[r2SCAN] H6IrNaSc (F-43m): B0 = 67 GPa
[r2SCAN] α-NiS (P63/mmc): B0 = 113 GPa; vs measured: bulk modulus = 156 GPa (NiAs type, isothermal, powder XRD)
[r2SCAN] Mg2ThSiN4 (P3121): B0 = 134 GPa
[r2SCAN] CTi2Tl MAX phase: B0 = 135 GPa
[r2SCAN] Ca4IrLa (I4/m): B0 = 23 GPa
[r2SCAN] CuMn2Re7 (P-6m2): B0 = 255 GPa
[PBEsol] Pd2BeB (Amm2): B0 = 222 GPa
[r2SCAN] BaIr2Si2 (P21/c): B0 = 129 GPa
[r2SCAN] O2ScY (R-3m): B0 = 123 GPa
[r2SCAN] H3Li2Pd (Cmcm): B0 = 63 GPa
[r2SCAN] aluminium fluoride (P6322): B0 = 104 GPa; vs measured: AlF3 (R-3c): bulk modulus = 53.06 GPa (powder, 295 K, diamond-anvil X-ray diffraction)
[r2SCAN+rVV10] As2BaBe8P4 (I-4m2): B0 = 85 GPa